First-principles data

Na2CrBr4 (C2/m) was studied in r²SCAN+rVV10, where its site magnetic moment (max.) equals 3.56 μB, its magnetization equals 0.00 T and its magnetic energy difference ΔE = E_other − EFM (lowest-energy other order) equals -6 meV per magnetic atom.

Within r²SCAN+U, CoZrBr6 (P-31c) (remark: the magnetic order is undecided) is found to have a net magnetic moment μ of 0.00 μB/atom.

Ti3Al4 (P-6m2) was studied in r2SCAN, where its net magnetic moment μ equals 0.00 μB/atom.

Within PBE, NiBe5C (P4/mmm) is found to have a cell volume per atom of 7.8 Å³ per atom.

BaGdTh2As4 (R-3m) was studied in r²SCAN+rVV10, where its cell volume per atom equals 28.6 Å³ per atom.

Co3O4 (Fd-3m) was studied in r2SCAN, where its cell volume per atom equals 9.3 Å³ per atom. In experiments on it, the volume is 9.43 Å³/atom (296 K, diffraction).

spinel HgCr2O4 was studied in HSE06, where its calculated band gap equals 2.40 eV.

Within r2SCAN, K2NaWF6 (Fm-3m) (remark: the magnetic order is undecided) is found to have a site magnetic moment (max.) of 1.44 μB, a magnetization of 0.00 T and a magnetic energy difference ΔE = E_other − EFM (lowest-energy other order) of 0.0 meV per magnetic atom.

BaCrTiF7 (Cc) was studied in r2SCAN, where its calculated minimum direct band gap equals 0.89 eV.

Within r2SCAN, BaAuSn3 (I4mm) is found to have an E_form of -0.56 eV atom⁻¹.

K2C3O7 (C2) was studied in r2SCAN, where its E_form equals -1.60 eV atom⁻¹.

NpTiO5 (P2221) was studied in r²SCAN+rVV10, where its cell volume per atom equals 13.1 Å³ per atom.

Within r2SCAN, Eu(OH)I2 (P21/m) (remark: the magnetic order is undecided) is found to have a net magnetic moment μ of 1.20 μB/atom.

Within TASK, CaYAlO4 (P4/nmm) is found to have a calculated min. direct gap minus Eg (TASK mGGA) of 0.39 eV.

MnCo2H3 (Pnma) was studied in r2SCAN, where its E_form equals -0.01 eV atom⁻¹.

Within PBE, Li4(BF4)3F (R3) is found to have a calculated density of 2.01 g/cm^3, a formation energy ΔEcp relative to the most competing phases of 15 meV atom⁻¹ and a cohesive energy of the solid of 4.97 eV atom⁻¹.